Computed values

FSe2 (C2/m) was studied in GW (G0W0 from r2SCAN), where its calculated band gap Eg equals 0.76 eV.
Within vdW-DF-cx, CrGeO4 (P-42_1m) (keeping the MoGeO4 lattice) is found to have a calculated band gap Eg of 0.00 eV.
Within WC, BaLaTi2N5 (P4/mmm) (+1.5% uniaxial strain along [001]) is found to have a calculated band gap Eg of 0.00 eV.
Cu5Hg (Cmmm) was studied in HSE06, where its calculated band gap Eg equals 0.00 eV.
Within vdW-DF2, Sr2AlNbO6 (P4/mmm) (P4/mmm order with 67% unlike pairs) is found to have a calculated band gap Eg of 2.33 eV.
ordered In0.875Ga0.125Sb (P-4m2) (-1.6% axial strain in the [110] direction) was studied in r²SCAN, where its calculated band gap Eg equals 0.00 eV.
S5SeSnZn5 (Pm) was studied in r²SCAN, where its calculated band gap Eg equals 1.43 eV.
Within HSE06@PBE, Hf3Si3N8 (R3) (+3% biaxial strain in the (0001) plane) is found to have a calculated band gap Eg of 3.96 eV.
Fe3Sn (P6_3/mmc) (-0.5% axial strain in the [1-100] direction) was studied in HSE06, where its calculated band gap Eg equals 0.00 eV.
Within HSE06+D3, ordered Hf0.25Zr0.75S0.75Se1.25 (Cm) (under +1.5% shear between [010] and [100]) is found to have a calculated band gap Eg of 1.12 eV.
Within HSEsol, KTaO3 (Pm-3m) (-1% biaxial strain in the (110) plane) is found to have a calculated band gap Eg of 3.41 eV. Measurements on KTaO3 (Pm-3m) find a band gap of 3.5 eV (n-type).
Within HSE12s, SeSnSr3 (Pm-3m) is found to have a calculated band gap Eg of 0.31 eV.
MoAu5 (P2/m) (-0.8% biaxial strain in the (001) plane) was studied in HSE06, where its calculated band gap Eg equals 0.00 eV.
Within HSE06, CuO4RbW (I-4) (+3% biaxial strain parallel to (001)) is found to have a calculated band gap Eg of 3.08 eV.
Au3MoNi (C2/c) was studied in N12, where its calculated band gap Eg equals 0.00 eV.
Within HSE06, BaO12Sc2Te4 (P-1) (-3.6% axial strain in the [100] direction) is found to have a calculated band gap Eg of 4.76 eV.
CdS3Sn2 (Cmmm) (ordered Cmmm structure) was studied in HSE06, where its calculated band gap Eg equals 0.00 eV.
FeIr3 (P6_3/mmc) was studied in HSE06 (remark: not the ground state), where its calculated band gap Eg equals 0.00 eV.
Within M06-SX, BiInSn (I4mm) is found to have a calculated band gap Eg of 0.00 eV.
Within r2SCAN+D3(BJ), AgAs2Na5S8 (Pm) is found to have a calculated band gap Eg of 2.07 eV.
C18H10F2N2S4 (P-1) was studied in r2SCAN+D3(BJ), where its calculated band gap Eg equals 0.00 eV.
guanajuatite (Bi2Se3) (-0.75% biaxial strain parallel to (001)) was studied in HSE06, where its calculated band gap Eg equals 1.54 eV. When unstrained Bi2Se3 (trigonal layered, R-3m) is measured, the band gap is 0.2 eV (optical measurement).
Within HLE17, PSe2V2 (R-3m) (keeping the Ti2PSe2 lattice) is found to have a calculated band gap Eg of 0.00 eV.
Within HSE06+D3, hexagonal close-packed Ar is found to have a calculated band gap Eg of 10.18 eV. Measurements on Ar (solid) find a band gap of 14.2 eV (between occupied and unoccupied single-particle bands).
TiSi3VC5 (P3m1) was studied in PBEsol, where its calculated band gap Eg equals 0.00 eV.
Within PBEsol, tetragonal O3PbTi (under +2.25% shear between [110] and [001]) (remark: doubtful: it relaxed to a cell whose proportions differ from the given one's by over 8%) is found to have a calculated band gap Eg of 1.72 eV.
Within WC, Au5Bi2CoIn2 (P3m1) (at 2 GPa) is found to have a calculated band gap Eg of 0.00 eV.
Within LDA, AlAsBN (P3m1) (keeping the AlBNP lattice) is found to have a calculated band gap Eg of 0.00 eV.
Within HSE06, Ag2AlAuSc4 (R-3m) is found to have a calculated band gap Eg of 0.00 eV.
Al2CuPSe2 (I-4m2) was studied in rSCAN, where its calculated band gap Eg equals 1.32 eV.
Within LDA+U, Br4GeMn (C2/m) is found to have a calculated band gap Eg of 2.42 eV.
Ag12NiIn3 (P4/mmm) (+2.4% uniaxial strain along [001]) was studied in r²SCAN, where its calculated band gap Eg equals 0.00 eV.